Computed values

Crystal  Symmetry  measured  Theory  Volume [Å³ per atom]
NbZn3  I4/mmm  NbZn3 (Pm-3m): volume = 15.22 Å³/atom (diffraction)  r²SCAN  15
LiSrAgSiS4  I-4  -  r²SCAN  21
As16S17  P2  -  HSE  34
Nb48InSi15  P1  -  r²SCAN  17
hexagonal Pr(OH)3  -  -  r²SCAN  10
ZrSnSe4  Imm2  -  HSEsol  26